According to HSE06, ZnCd3SSeTe2 [Cm] has a volumetric mass density of 5.417 g cm⁻³, an average nearest-neighbour interatomic distance of 2.544 angstrom, an a of 8.713 angstrom, a length of lattice vector b of 8.798 angstrom, a c lattice constant of 7.524 angstrom and a β (conventional cell) of 125.2 degrees.

At the PBEsol level, Ta6MoRh [Cmmm] shows a bulk modulus B of 230 GPa.

At the SevenNet-l3i5 (machine-learned potential) level, Ba2Mg3Ag [R-3m] shows a bulk modulus B of 23 GPa.

According to PBEsol, TaNbCo6 [Fm-3m] (+3% biaxial strain in the (110) plane, other dimensions held) has an electron-phonon coupling constant λ of 0.212 and a mean free path of electrons at 300 K of 7.419 nm.

According to r2SCAN, BaSrSn2N4 [I-4] has an enthalpy of formation of -0.45 eV per atom.

At the r2SCAN level, Cd4Al2AsPN8 [Pm] shows a volumetric mass density of 6.004 g cm⁻³, an average nearest-neighbour interatomic distance of 1.870 angstrom, an a of 5.360 angstrom, a length of lattice vector b of 6.221 angstrom, a c lattice constant of 5.985 angstrom and a β (conventional cell) of 90.02 degrees.

According to LDA, Sc3BiSe4Cl4 [Cm] has an electron band mass of 0.93 m0.

At the vdW-DF2 level, Na2PbOTe [P4/mmm] shows a lowest optical-branch frequency at the BZ center (negative for an imaginary mode) of -169.2 1/cm, a strong optical absorption onset E_onset at 10 μm⁻¹ of 1.115 eV, a reflectivity at 589 nm of 49.43 %, a 589 nm refractive index of 4.423, a k (589 nm) of 2.362 and a 193 nm refractive index of 1.387.

At the PBEsol level, NiAl [Pmmn] (remark: without LO-TO splitting) shows a highest optical phonon frequency at Γ of 390 1/cm.

According to LDA, alpha-GaN (+2.25% shear strain between [11-20] and [1-100]) has an energy difference ΔE with respect to the unstrained lattice of 1.990 meV per atom and a shear stress τ of 2.569 GPa.

According to PET-OMat-S (machine-learned potential), SrAuIn2Ge [I4mm] (+1% uniaxial strain along [110]) has an atomic volume of 25.5 Å^3/atom.

At the PBEsol+D3(BJ) level, AgLiHgSiSe4 [I-4] shows an enthalpy of formation of -0.43 eV per atom.

According to PBEsol+SOC, AcGaF6 [R-3m] has a computed direct band gap of 6.022 eV.

At the HSE06 level, CsRbTe [P4/nmm] shows a computed direct band gap of 2.628 eV.

At the LAK level, PdSn [P63/mmc] shows an atomic volume of 21.6 Å^3/atom. As measured, PdSn (Pnma) has a volume of 18.74 Å³/atom (diffraction).

According to HSE06, TiAl3 [Pm-3m] (on the lattice of TiRu3) (remark: without LO-TO splitting) has a highest optical phonon frequency at Γ of 430 1/cm.

According to HSE06, GaNbO4 [I-4] (-1% uniaxial strain along [110]) has an atomic volume of 24.8 Å^3/atom. Experiment gives unstrained GaNbO4 (C2) a volume of 12.59 Å³/atom (diffraction).

According to PBEsol, SnGeO4 [Pnc2] has an enthalpy of formation of -1.69 eV per atom.

At the HISS level, Zr2W2C3 [R-3m] shows an atomic volume of 12.4 Å^3/atom.

According to PBEsol+D3(BJ), CsSrCO3F [P-6m2] (+1.5% biaxial strain in the (11-20) plane) has a computed direct band gap of 4.405 eV.

According to HSE06, Pt2CuIn [P4/mmm] (remark: without LO-TO splitting) has a highest optical phonon frequency at Γ of 191 1/cm.

According to GW (G₀W₀@r²SCAN), Rb2Na2HfTe4 [C222] (on the lattice of Cs2Na2HfTe4) has a computed direct band gap of 3.719 eV.

At the r2SCAN level, Ta2Nb2CN [Imm2] shows an enthalpy of formation of -0.70 eV per atom.

At the revTPSS level, Mo3S4SeTe [Cm] shows an electron band mass of 0.63 m0.

According to r²SCAN+SOC, SrPdSb [P63/mmc] has an atomic volume of 27.5 Å^3/atom.

According to r2SCAN, AuCoS2 [P63/mmc] has an a of 3.356 angstrom, a c lattice constant of 13.81 angstrom, a volumetric mass density of 7.886 g cm⁻³ and an average nearest-neighbour interatomic distance of 2.264 angstrom.

According to HSE06, HfTiGeSi3 [C2] has an atomic volume of 15.4 Å^3/atom.

At the HSE06 level, Mn2FeSn [F-43m] shows a lowest optical-branch frequency at the BZ center (negative for an imaginary mode) of 121.7 1/cm.

According to rev-vdW-DF2, BaYSe2F [P4/mmm] (-2% biaxial strain in the (001) plane) has a computed direct band gap of 1.776 eV.

At the r2SCAN level, Pb3Si5Ge8 [R3m] (remark: doubtful; metallic, and in good metals electrons carry most of the heat; the lattice part leaves out scattering by electrons, so may be too high) shows a c-axis lattice thermal conductivity at 300 K of 5.304 W m⁻¹ K⁻¹.

According to PBEsol, NiAuSn [I4/mmm] (+1.5% uniaxial strain along [100], other dimensions held) has a lowest optical-branch frequency at the BZ center (negative for an imaginary mode) of 53.30 1/cm.

According to optB88-vdW, SbBN2 [P-4m2] (remark: doubtful: it relaxed to a cell whose proportions differ from the given one's by over 8%) has a density of states within about 0.2 eV of the Fermi energy of 0.556 states/eV per atom and an average band velocity magnitude at EF of 3.818 10⁵ m/s.